DFT results

antimony sulfide (R-3m, #166), +2.4% biaxial strain parallel to (0001)
functional: PBE+D3(BJ)
lowest zone-center optical phonon frequency (negative if imaginary): 53.63 cm⁻¹

Ge2ZrSnO6 (Amm2, #38)
functional: LAK
electron effective mass: 0.43 m0

Rh-Al compound Rh3Al (P-6m2, #187)
functional: DFT (PBEsol)
mass density: 10.26 g cm⁻³
average nearest-neighbour interatomic distance: 2.575 angstrom
a: 2.743 angstrom
unit-cell parameter c: 8.341 angstrom
average Rh-site bond length (12 nearest neighbors): 2.695 angstrom
lab value: Rh3Al (phase not stated): density = 10.089 g/cm³ (X-ray)

beta-SnS (Cmcm)
functional: rev-vdW-DF2
remark: without LO-TO splitting
ω_max(Γ): 233 cm⁻¹

wurtzite beryllium oxide (P6_3mc, #186), ε = +1.6% along [0001], all other strain components zero
functional: PBEsol+D3(BJ)
ΔE vs. the undeformed cell: 2.813 meV atom⁻¹
uniaxial stress (tension positive): 7.848 GPa

Ni-Fe compound NiFe (Pm-3m, #221)
functional: DFT (PBEsol)
volume: 11 Å³/atom
lab value: NiFe (P4/mmm): volume = 11.49 Å³/atom (diffraction)

FeNiB2 (Pmn21), +1.5% uniaxial strain along [100]
functional: DFT (PBE)
ΔE vs. the undeformed cell: 1.059 meV atom⁻¹
uniaxial stress (tension positive): 3.795 GPa

LaIr3Si2 (lanthanum iridium silicide) (P6/mmm, #191)
functional: DFT (PBEsol)
density of states within about 0.2 eV of the Fermi energy: 0.249 states/eV per atom

Mg4HfSnSi2N8 (P1, #1)
functional: revTPSS
electron effective mass: 0.31 m0

MnPdGe (manganese palladium germanide) (P-62m, #189), spin-paired calculation
functional: r2SCAN meta-GGA
volume: 14 Å³/atom
lab value: MnPdGe (P-62m): volume = 15.17 Å³/atom (diffraction)

In5AlN6 (indium aluminum nitride) (R3, #146), -2.4% biaxial strain parallel to (0001)
functional: GFN1-xTB (tight binding)
ΔE vs. the undeformed cell: 8.769 meV atom⁻¹
direction-averaged in-plane stress σ_ip (positive for tension): -3.646 GPa

YGaAlN3 (yttrium gallium aluminum nitride) (P3m1, #156)
functional: DFT (PBEsol)
remark: doubtful: the cell is unstable against strain in DFT
elastic stiffness c11: 234.0 GPa
elastic stiffness c12: 105.8 GPa
elastic stiffness c13: 83.84 GPa
elastic stiffness c33: 338.8 GPa
elastic stiffness c44: -50.12 GPa

GeSn3O4 (P4/mmm)
functional: DFT (PBEsol)
remark: doubtful: it includes the strain energy of another functional's geometry
ΔH_f: -0.9 eV per atom

Fe-Pt-Ni compound Fe2PtNi (I4/mmm, #139)
functional: DFT (PBE)
net magnetization: 1.6 Bohr magnetons per atom

gadolinium nitride (Fm-3m, #225), -1% biaxial strain parallel to (110)
functional: DFT (PBE)
volume: 15 Å³/atom
lab value: unstrained GdN (Fm-3m): volume = 15.62 Å³/atom (diffraction)

Bh CoPt (P-6m2, #187)
functional: EAM (force field)
shear modulus (VRH average): 59.61 GPa
Young's modulus E in the Hill approximation: 165.2 GPa
elastic stiffness c11: 336.4 GPa
elastic stiffness c12: 225.5 GPa
elastic stiffness c13: 187.7 GPa
elastic stiffness c33: 311.5 GPa
lab value: CoPt (phase not stated): Young's modulus = 196.13 GPa (tempered after quenching, partly ordered)

zinc-blende ZnS (F-43m, #216)
functional: DFT (PBEsol)
calculated E_g (direct): 2.087 eV
lab value: band gap = 3.54 eV (β, 300 K)

MoSeTe (P-6m2, #187), +0.75% biaxial strain parallel to (0001)
functional: DFT (PBEsol)
remark: doubtful: the gap is so narrow that the bands may be inverted
electron effective mass: 0.67 m0

Ta2TiMoC2 (tantalum titanium molybdenum carbide) (P3m1, #156)
functional: r2SCAN meta-GGA
volume: 13 Å³/atom

B1 yttrium bismuthide
functional: DFT (PBEsol)
density of states within about 0.2 eV of the Fermi energy: 0.153 states/eV per atom
mean Fermi speed: 7.386 10⁵ m/s
melting point: 1937 K
lab value: melting point = 2293 K

ordered ZnS0.5Se0.5 (P3m1, #156), -1% uniaxial deformation along [0001]
functional: DFT (PBEsol)
volume: 21 Å³/atom

TiRu3O8 (titanium ruthenium oxide) (P2/m, #10)
functional: SevenNet-l3i5 (machine-learned potential)
volume: 11 Å³/atom

FeLa2BiO6 (iron lanthanum bismuth oxide) (R-3, #148)
functional: DFT (PBE)
largest atomic spin magnetic moment: 3.736 μ_B

selenium (P3_121, #152), -2% biaxial strain parallel to (0001)
functional: PET-MAD-S 1.6+D3(BJ) (machine-learned potential)
remark: doubtful: it relaxed to a cell whose proportions differ from the given one's by over 8%
volume: 27 Å³/atom
lab value: unstrained Se (P3221): volume = 27.10 Å³/atom (diffraction)